## Sc3Rh3Fe2CoCd3 (Imm2)
optB86b-vdW results
remark: doubtful: it includes the strain energy of another functional's geometry
excess enthalpy over a mechanical mixture of F-43m ScRhFeCd and F-43m ScRhCoCd: -6.130 meV atom⁻¹

## SnGe3S4 (Pm)
GW (G₀W₀@PBEsol) results
calculated smallest direct gap: 1.670 eV
measured: Ge0.75Sn0.25S (Pnma): smallest direct gap 1.43 eV (nanostructure, diffuse reflectance)

## NbPt2 (No. 139)
mTASK results
average DOS within approximately ±0.2 eV of the Fermi level: 0.389 states/eV per atom
avg. Fermi velocity v_F: 5.676 10⁵ m/s

## ZrSi7 (No. 225), on the lattice of ZrAl7
PBEsol results
remark: doubtful
average DOS within approximately ±0.2 eV of the Fermi level: 0.438 states/eV per atom

## Ca6Mg2O (No. 225)
PBEsol results
B_0: 30 GPa

## GaAs (P63/mmc)
PBEsol results
average DOS within approximately ±0.2 eV of the Fermi level: 0.420 states/eV per atom
avg. Fermi velocity v_F: 8.552 10⁵ m/s
energy relative to zinc blende: 296.7 meV atom⁻¹

## ordered Hf0.75Zr0.25VSn (No. 38)
PBEsol results
formation energy: -0.26 eV per atom

## ordered Mg0.25Hg0.25Zn0.5S (No. 160)
HSE06 results
calculated density: 4.551 g cm⁻³
⟨d_NN⟩: 2.390 Å
unit-cell edge length a: 3.958 Å
c: 39.04 Å
average of the 4 shortest interatomic distances from the Mg site: 2.437 Å

## ordered Cu5Sn0.5Ge0.5 (No. 12)
HSE06 results
volume: 13.0 Å^3/atom

## ordered MgS0.2Se0.2Te0.6 (No. 160), +1.6% uniaxial strain along [0001], other dimensions held
RS-DDH+SOC results
calculated smallest direct gap: 2.607 eV

## CoRu7 (No. 225)
r2SCAN results
remark: without LO-TO splitting
highest optical phonon frequency at Γ: 208 cm⁻¹

## LaPbO2Cl (No. 107)
PBEsol results
volume: 20.2 Å^3/atom

## ordered Cd0.25Zn0.75S0.5Se0.5 (No. 160)
PBEsol results
average electron effective mass: 0.11 m_0

## Ra2CdSeO6 (Fm-3m), on the lattice of Ra2ZnSeO6
r2SCAN results
calculated smallest direct gap: 0.673 eV

## BaPb2O3 (No. 74)
DSH results
calculated E_g: 2.72 eV

## MoCu2Al (No. 194)
LDA results
net magnetization: 0.03 μB per atom

## GeSe2O8 (No. 12)
r2SCAN+rVV10 results
volume: 13.5 Å^3/atom

## K2LaBiTe4 (No. 10)
PBEsol results
m_h* (harmonic average over directions): 0.558 m_0
shear modulus (VRH average): 14.89 GPa
E_VRH: 37.73 GPa
Poisson's ratio from the Hill-averaged bulk and shear moduli: 0.267
polycrystalline P-wave velocity: 2.982 km/s

## YAlO2S (No. 99)
r2SCAN results
calculated E_g: 4.05 eV

## WTlOBr4 (No. 12), +1.6% biaxial strain in the (100) plane
v2-sregTM results
average DOS within approximately ±0.2 eV of the Fermi level: 0.896 states/eV per atom

## Sr3AlIn2 (No. 123)
PET-OMat-S (machine-learned potential) results
shear modulus (VRH average): 18.67 GPa
E_VRH: 46.29 GPa
second-order elastic constant C11: 42.71 GPa
second-order elastic constant C12: 20.99 GPa
second-order elastic constant C13: 24.56 GPa
second-order elastic constant C33: 41.27 GPa

## Na2RaSnSe4 (No. 121)
r2SCAN+D3(BJ) results
total (electronic + ionic) dielectric constant: 10.0

## CdSiF6 (No. 148)
PBEsol results
second-order elastic constant C33: 68.23 GPa
second-order elastic constant C44: 38.61 GPa
Poisson's ratio from the Hill-averaged bulk and shear moduli: 0.151
polycrystalline P-wave velocity: 3.567 km/s
speed of sound (shear waves, polycrystal): 2.287 km/s
Debye temperature from elastic wave velocities: 321.5 K

## NaTlSeTe (No. 24)
SevenNet-0 (machine-learned potential) results
remark: doubtful: it relaxed to a cell whose proportions differ from the given one's by over 8%; without LO-TO splitting
highest optical phonon frequency at Γ: 161 cm⁻¹